{"formula": "AsTe₃", "sg": "P1̄", "xc": "r²SCAN+rVV10", "volume [Å³ per atom]": 35.0}
{"formula": "LaV₂ReO₁₀", "sg": "I4/m", "xc": "r²SCAN+rVV10", "volume [Å³ per atom]": 19.1}
{"formula": "Ag₁₅InAl₁₆Te₈S₂₄", "sg": "P1", "xc": "r²SCANh", "volume [Å³ per atom]": 23.5}
{"formula": "PbY₄Te₃", "sg": "I4/mmm", "xc": "r²SCAN+rVV10", "volume [Å³ per atom]": 29.4}
{"formula": "Ga(OH)₂Cl", "sg": "P1", "xc": "DFT (r2SCAN)", "volume [Å³ per atom]": 11.8}
{"formula": "MgMoN₂", "sg": "P6̄m2", "xc": "DFT (r2SCAN)", "volume [Å³ per atom]": 9.7, "expt.": "MgMoN2 (P63/mmc): volume 9.68 Å³/atom (298 K, diffraction)"}
{"formula": "TiCoGa₄Al", "sg": "P4/mmm", "xc": "DFT (r2SCAN)", "volume [Å³ per atom]": 14.9}
{"formula": "Pt₂ZnAl₂Si", "sg": "I4̄2d", "xc": "DFT (r2SCAN)", "volume [Å³ per atom]": 16.7}